DFT results

Calculations on RbY2TlSe4 in P-6m2, No. 187 ((11-20)-plane biaxial strain: +2%, cell clamped out of plane) with HSE06 hybrid DFT yield a computed Eg^dir of 3.258 eV, a hole eff. mass (directional harmonic avg.) of 0.681 m₀, an energy difference ΔE with respect to the unstrained lattice of 6.495 meV per atom and a mean biaxial stress (tension positive) of 1.706 GPa. With optB88-vdW, we obtain for Zr2SnSe6 in P-31m a G_VRH of 17.62 GPa, an E_Hill of 45.32 GPa, an elastic stiffness c11 of 89.37 GPa, an elastic stiffness c12 of 28.58 GPa, an elastic stiffness c13 of 18.97 GPa and an elastic stiffness c33 of 37.87 GPa. Calculations on Ca2Ga2O5 in Ima2 (-1% biaxial strain in the (001) plane) with r2SCAN meta-GGA yield a longest Ca bond length in the first coordination shell of 2.565 Å and an out-of-plane strain ε⊥ for the (001) orientation of 0.742 %. With DSH, we obtain for Mg2CdZnS4 in P3m1, No. 156 a computed Eg^dir of 3.720 eV. With r2SCAN meta-GGA, we obtain for Al8P7As in Fmm2, No. 42 (cell parameters taken from Ga8P7As) an electron effective mass of 0.31 m₀. With r²SCAN+D4, we obtain for C14H16Cl2N2O6 in P-1, No. 2 (biaxial ε∥ = -1.2%, (100) plane) (remark: doubtful) an electron effective mass of 9.16 m₀. Calculations on a sheet of AgF with LAK yield an IP of 5.37 eV. Calculations on Co2Ag3Al2 in C2/m, No. 12 with MACE-MPA-0 (machine-learned potential) yield a mean atomic volume of 14.7 Å³ per atom. With DFT (PBEsol), we obtain for LuCu2Al3 in P6/mmm, No. 191 a lowest optical-branch frequency at the BZ center (negative for an imaginary mode) of 106.6 1/cm. Calculations on InGaAs2 in Pmm2, No. 25 with PBEsol+D3 yield a near-Fermi-level density of states (DOS, window half-width ≈ 0.2 eV) of 0.355 states/eV per atom. Calculations on WMn3Te8 in R-3m, No. 166 with rev-vdW-DF2 yield a near-Fermi-level density of states (DOS, window half-width ≈ 0.4 eV) of 0.656 states/eV per atom, a spin polarization near the Fermi level of -5.52 % and a largest single-site spin moment (m_max) of 2.997 Bohr magnetons. Calculations on lanthanum zirconium oxide pyrochlore (biaxial ε∥ = +1.2%, (111) plane) with HSE06 hybrid DFT yield a computed Eg^dir of 5.632 eV, an energy difference ΔE with respect to the unstrained lattice of 4.071 meV per atom and a mean biaxial stress (tension positive) of 3.739 GPa. With DFT (PBEsol), we obtain for Sr2Zr3O8 in C2/m (at 4 GPa) a mean atomic volume of 14.6 Å³ per atom. With DFT-LDA, we obtain for Mn2GeI6 in P-31m, No. 162 (remark: without LO-TO splitting) a top zone-centre optical mode of 182 1/cm. With r2SCAN meta-GGA, we obtain for BaTa2S6 in C2/m (-1% biaxial strain in the (100) plane) an electron effective mass of 0.86 m₀. With DFT (PBEsol), we obtain for Al4AsSb3 in R3m, No. 160 a speed of sound (shear waves, polycrystal) of 2.719 km/s and a θD from the mean sound velocity of 297.9 K. With HISS, we obtain for C7H3IN4 in P21, No. 4 (at a pressure of 3 GPa) a computed band-gap energy of 3.37 eV. Calculations on RbYO2 in P63/mmc, No. 194 (at a pressure of 10 GPa) with HSE06 hybrid DFT yield a computed Eg^dir of 5.550 eV. Calculations on K2SnI6 in P4/mnc with r2SCAN meta-GGA yield a computed Eg^dir of 0.942 eV. With HSE06+D3, we obtain for CClF3 in Cmc21 (at 1 GPa) a computed Eg^dir of 8.766 eV. With HSE06 hybrid DFT, we obtain for YbPt in Pm-3m, No. 221 (biaxial ε∥ = +1.2%, (111) plane) an energy difference ΔE with respect to the unstrained lattice of 2.770 meV per atom and a mean biaxial stress (tension positive) of 1.654 GPa. With r2SCAN meta-GGA, we obtain for Ca2IrRhZn4 in Amm2, No. 38 a lattice constant a of 7.069 Å, a unit-cell edge length b of 4.164 Å, a unit-cell parameter c of 10.26 Å, a ρ of 7.003 g/cm³ and a mean distance to the closest neighbouring atom of 2.633 Å. With WC, we obtain for ZrNb2Si2C5 in P3m1, No. 156 a computed band-gap energy of 0.00 eV. Calculations on Na4CsH5 in R-3m, No. 166 with DD-r²SCANH yield a computed Eg^dir of 4.342 eV. With PET-OMAD-S+D3(BJ) (machine-learned potential), we obtain for Ga4PAs3 in Amm2, No. 38 a ΔEf of -0.29 eV per atom. Calculations on LiAs3O8 in C2/m, No. 12 (biaxial ε∥ = -3%, (001) plane) with evGW@r²SCAN yield a computed Eg^dir of 5.425 eV. Calculations on Li2CN2 (dilithium cyanamide) in I4/mmm, No. 139 ((001)-plane biaxial strain: +1%, cell clamped out of plane) with optB88-vdW yield a computed band-gap energy of 3.60 eV. With GW (G0W0@r²SCAN), we obtain for Ag2ZnGeS2Se2 in Fmm2, No. 42 a computed Eg^dir of 1.102 eV. Experiment gives Si0.5Ge0.5 (alloy, amorphous) an optical gap of 1.43 eV (film, hydrogenated a-Si,Ge:H, about 50 at.% Ge, magnetron sputtered, Tauc plot). With r²SCAN0, we obtain for SiGe in P63mc, No. 186 a computed band-gap energy of 1.91 eV. With AM05+U+SOC, we obtain for LiRuSi2O6 in R3, No. 146 a near-Fermi-level density of states (DOS, window half-width ≈ 0.2 eV) of 0.506 states/eV per atom, a largest single-site spin moment (m_max) of 0.751 Bohr magnetons and a largest magnitude of the atomic orbital moment μL of 0.112 Bohr magnetons. In experiments on PbWO4 (I41/a), the volume is 14.91 Å³/atom (1 K, diffraction). Calculations on scheelite-type lead tungsten oxide in I41/a, No. 88 with SevenNet-0 (machine-learned potential) yield a mean atomic volume of 15.8 Å³ per atom. Calculations on Rb2Se5 in C2/m, No. 12 with DFT (PBEsol) (remark: without LO-TO splitting) yield a top zone-centre optical mode of 247 1/cm.